According to DFT-r2SCAN, LaMgAgAs2 [#156] has a volume of 24 A^3/atom.
In the lab, W (Im-3m) shows a volume of 15.85 Å³/atom (diffraction). According to DFT-r2SCAN, bcc W has a volume of 16 A^3/atom.
At the DFT-r2SCAN level, Ta4C3As2 [#164] shows a volume of 15 A^3/atom.
When BaCO3 (Pnma) is measured, the volume is 15.19 Å³/atom (diffraction). At the DFT-r2SCAN level, orthorhombic BaCO3 [#62] shows a volume of 15 A^3/atom.
According to DFT-r2SCAN, TiMnCo [Imma] has a volume of 14 A^3/atom.
According to DFT-r2SCAN, YCuOTe [P4/nmm] has a volume of 19 A^3/atom.
At the DFT-HSE06 level, LiCuZnTe2 [#115] shows a volume of 24 A^3/atom.
According to DFT-r2SCAN, CaMg3Pt2Ga2 [#156] has a volume of 20 A^3/atom.
At the DFT-r2SCAN level, CsLi2Ti30Mo6N39 [#147] shows a volume of 10 A^3/atom.
At the r2SCAN+rVV10 level, In2SeS2 [P-3m1] shows a volume of 25 A^3/atom.
At the r2SCAN+rVV10 level, BiSc2SbO8 [#8] shows a volume of 12 A^3/atom.
According to r2SCAN+rVV10, Cs3C14 [#164] has a volume of 16 A^3/atom.
At the DFT-r2SCAN level, TaVNiPt5 [#123] shows a volume of 15 A^3/atom.
At the DFT-r2SCAN level, In3AlF6 [Immm] shows a volume of 18 A^3/atom.
According to SCAN, Ba2Ru3Ga8 [#12] has a volume of 22 A^3/atom.
Experiment gives MoTe2 (P63/mmc) a volume of 24.96 Å³/atom (diffraction). According to r2SCAN+D4, MoTe2 [#155] has a volume of 27 A^3/atom.
At the r2SCAN+rVV10 level, RbBa2PCl2 [#194] shows a volume of 35 A^3/atom.
According to DFT-r2SCAN, Zr3Al2Si [Cmcm] has a volume of 19 A^3/atom.
According to DFT-r2SCAN, Sr4Y6Si6O25 [#174] has a volume of 13 A^3/atom.
According to DFT-r2SCAN, Tl3InSn3O12 [#2] has a volume of 13 A^3/atom.
According to DFT-r2SCAN, Zr6Ni7Sn6 [#21] has a volume of 18 A^3/atom.
At the r2SCAN+rVV10 level, KBaSr8Cu9P9 [#160] shows a volume of 22 A^3/atom.
According to r2SCAN+rVV10, In2Al4As6H [P1] has a volume of 22 A^3/atom.
According to rev-vdW-DF2, KSn2Sb2 [#166] has a volume of 34 A^3/atom.
According to DFT-r2SCAN, Sr2CaIrO6 [#14] has a volume of 14 A^3/atom.
At the DFT-r2SCAN level, K3LaF6 [P21/c] shows a volume of 20 A^3/atom.
According to DFT-r2SCAN, V2W3O12 [Cmm2] has a volume of 11 A^3/atom.
According to DFT-r2SCAN, Y3TaN4 [C2/c] has a volume of 13 A^3/atom.
According to r2SCAN+rVV10, Rh5InAs2 [#55] has a volume of 15 A^3/atom.
According to DFT-r2SCAN, BeGa2O4 [#62] has a volume of 9 A^3/atom.
At the DFT-r2SCAN level, Co5Ga4Sb2 [C2/m] shows a volume of 15 A^3/atom.
At the DFT-PBEsol level, InSn4Sb [#156] shows a volume of 35 A^3/atom.